## In5N2As3 [R3m], +1.6% uniaxial strain along [0001]
r²SCAN results
volume per atom: 23.1 Å^3/atom

## 4H-carborundum, external pressure of 9 GPa
GW (G0W0@PBE) results
computed band-gap energy: 3.10 eV
expt.: SiC (4H polytype, P63mc) at ambient pressure: band gap 3.26 eV

## monoclinic Fe3Ni3Se8 [C2/m, no. 12], -4.5% (001) biaxial strain, out-of-plane dimension fixed
DFT-LDA results
computed band-gap energy: 0.00 eV

## WMoTe4, freestanding sheet
GGA-PBEsol results
E_vac − E_VBM: 4.86 eV

## rhombohedral indium sesquitelluride [R-3m, no. 166], external pressure of 4.5 GPa
PBE+D3(BJ) results
B0: 67 GPa

## Ca2SnPCl3 [P4/mmm]
GGA-PBEsol results
remark: doubtful: the k-mesh, or the interpolation on it, may be too coarse
average DOS within approximately ±0.2 eV of the Fermi level: 0.126 states/eV per atom

## Li2CuO2 [Immm]
PBEsol+U results
maximum local spin moment: 0.605 Bohr magnetons
expt.: ordered moment 0.96 μB (for Cu, with the whole moment ascribed to copper, at 1.5 K, by neutron diffraction, on a powder)

## rhombohedral Y3In2N5 [R-3m, no. 166]
GGA-PBE results
density: 6.705 g/cm^3
mean distance to the closest neighbouring atom: 2.407 Å
lattice parameter along the a axis: 3.450 Å
length of lattice vector c: 40.83 Å
mean Y-site bond distance (CN = 6): 2.418 Å

## tetragonal Ge2SiC [P-4m2, no. 115], +2% (001) biaxial strain, out-of-plane dimension fixed
GFN1-xTB (tight binding) results
average DOS within approximately ±0.2 eV of the Fermi level: 0.085 states/eV per atom
energy difference ΔE with respect to the unstrained lattice: 9.414 meV per atom
average in-plane stress (σxx + σyy)/2 (tensile > 0): 4.074 GPa

## cubic double perovskite Ba2AgO6I, external pressure of 3 GPa
GGA-PBEsol results
lattice parameter along the a axis: 8.343 Å
density: 6.925 g/cm^3
mean distance to the closest neighbouring atom: 2.153 Å
shortest Ba nearest-neighbour distance: 2.955 Å
first-shell Ba bond distance (max.): 2.955 Å
volume change: -2.651 %

## orthorhombic Ba2TiPbO6 [Amm2, no. 38]
GGA-PBE results
ΔHf: -2.40 eV atom⁻¹

## HfWCoSi2 [I-4m2], +1.5% biaxial strain in the (001) plane
GGA-PBEsol results
volume per atom: 14.9 Å^3/atom